Calculated properties

When SrLaAsS (R3m) is calculated with SCAN, the computed minimum vertical band gap is 1.292 eV. When bulk BaCu2Se2 (Pnma) is measured, the band gap is 1.8 eV (powder, 295 K, diffuse reflectance). When BaCu$_2$Se$_2$(001) surface (Pnma) (thickness t = 5.3 Å) is calculated with HSE12s, the computed minimum vertical band gap is 1.484 eV. When VMoTaO$_6$(100) surface (P$\bar{4}$2$_1$m) (thickness t = 9.5 Å) is calculated with HSE12 (remark: doubtful), the computed minimum vertical band gap is 0.728 eV. We ran rev-vdW-DF2 on OsBiSe(010) surface (P2$_1$/c) (thickness t = 16.0 Å) and found that its computed minimum vertical band gap is 0.184 eV.